Measurements on unstrained CoMn2Ge (F-43m) find a saturation moment per atom of 0.7475 μB (polycrystal, 5 K, SQUID). We ran HSE on CoMn<sub>2</sub>Ge [F-43m] (-3% biaxial strain parallel to (001), zero out-of-plane strain) (remark: doubtful: the run may have ended in a false, metastable or unconverged electronic or spin state) and found that its net spin moment is 2.2 Bohr magnetons per atom. We ran rSCAN on PbGaFe [F-43m] (remark: not the ground state) and found that its net spin moment is 0.8 Bohr magnetons per atom.